{"formula": "K2Hg2NiSe4", "sg": "C2/m, no. 12", "xc": "r2SCAN+rVV10", "calculated band gap [eV]": 0.78}
{"formula": "cristobalite-type phosphoryl nitride", "sg": "I212121, no. 24", "xc": "PBE", "magnetic moment per atom [μ_B/atom]": 0.00}
{"formula": "La4Mg2NiAl3", "sg": "Immm, no. 71", "xc": "r2SCAN", "magnetic moment per atom [μ_B/atom]": 0.00}
{"formula": "MgCu", "sg": "Pm-3m, no. 221", "xc": "r2SCAN+rVV10", "mass density [g cm⁻³]": 4.86, "energy relative to competing phases [meV/atom]": 51, "E_coh [eV per atom]": 3.02, "total DOS at the Fermi energy [per eV per atom]": 0.28}
{"formula": "PdCrCl6", "sg": "P2/c, no. 13", "xc": "r2SCAN+U", "mass density [g cm⁻³]": 3.19, "energy relative to competing phases [meV/atom]": 10}
{"formula": "Ba2CoMnO6", "sg": "Pmma, no. 51", "xc": "r2SCAN+U", "magnetic moment per atom [μ_B/atom]": 0.00}
{"formula": "KFe3S6", "sg": "I4/mcm, no. 140", "xc": "r2SCAN", "largest local moment [μ_B]": 2.90, "saturation magnetic polarisation Js [T]": 0.00, "modulus of the electron spin polarization P(EF) [%]": 0.0, "energy gain of the FM state over the most stable alternative spin configuration [meV per magnetic atom]": -193}
{"formula": "KSrBiF6", "sg": "P-6, no. 174", "xc": "HSE06", "E_f [eV per atom]": -3.10}
{"formula": "Ba2OsN4", "sg": "C2/m", "xc": "PBE", "E_f [eV per atom]": -0.51}
{"formula": "vanadous chloride", "sg": "Pnnm, no. 58", "xc": "r2SCAN+rVV10", "largest local moment [μ_B]": 2.43, "saturation magnetic polarisation Js [T]": 0.00, "energy gain of the FM state over the most stable alternative spin configuration [meV per magnetic atom]": -12.7}
{"formula": "calcium copper ruthenate", "sg": "Im-3, no. 204", "xc": "r2SCAN", "mass density [g cm⁻³]": 6.75, "energy relative to competing phases [meV/atom]": 1, "E_coh [eV per atom]": 4.93, "total DOS at the Fermi energy [per eV per atom]": 0.31}
{"formula": "UHfTa2C4", "sg": "R-3m, no. 166", "xc": "r2SCAN", "remark": "the magnetic order is undecided", "largest local moment [μ_B]": 1.15, "saturation magnetic polarisation Js [T]": 0.00, "modulus of the electron spin polarization P(EF) [%]": 0.0, "energy gain of the FM state over the most stable alternative spin configuration [meV per magnetic atom]": -1}
{"formula": "CsRb3Cl4", "sg": "Im-3m", "xc": "r2SCAN+rVV10", "mass density [g cm⁻³]": 3.59, "energy relative to competing phases [meV/atom]": 11, "E_coh [eV per atom]": 3.35}
{"formula": "Na2Pd", "sg": "P4/nmm, no. 129", "xc": "PBE", "calculated band gap [eV]": 0.00}
{"formula": "KNaMn2O4", "sg": "P21", "xc": "r2SCAN+U+rVV10", "mean atomic volume [Å^3/atom]": 12.1}
{"formula": "ScB4", "sg": "P4/mbm", "xc": "PBE", "mean atomic volume [Å^3/atom]": 9.4}
{"formula": "EuIn2", "sg": "Imma, no. 74", "experiment": "EuIn2 (P63/mmc): volume 28.11 Å³/atom (diffraction)", "xc": "PBE", "mean atomic volume [Å^3/atom]": 28.7}
{"formula": "SnSe9", "sg": "C2, no. 5", "xc": "PBE", "mean atomic volume [Å^3/atom]": 28.4}
{"formula": "LaMgCo4", "sg": "F-43m, no. 216", "xc": "PBE", "mean atomic volume [Å^3/atom]": 15.3}
{"formula": "YMnFeO4", "sg": "P21/m", "xc": "r2SCAN", "magnetic moment per atom [μ_B/atom]": 0.00}
{"formula": "ScTiPt2", "sg": "Fm-3m, no. 225", "xc": "PBE", "mass density [g cm⁻³]": 11.78, "energy relative to competing phases [meV/atom]": 105, "E_coh [eV per atom]": 6.09, "total DOS at the Fermi energy [per eV per atom]": 1.12}
{"formula": "ScAlCO", "sg": "R-3m, no. 166", "xc": "r2SCAN+D4", "E_f [eV per atom]": -1.95}
{"formula": "TiBe2CN", "sg": "P-3m1, no. 164", "xc": "r2SCAN", "magnetic moment per atom [μ_B/atom]": 0.00}
{"formula": "CdIn4P4Se", "sg": "R3m, no. 160", "xc": "HSEsol", "calculated band gap [eV]": 1.23}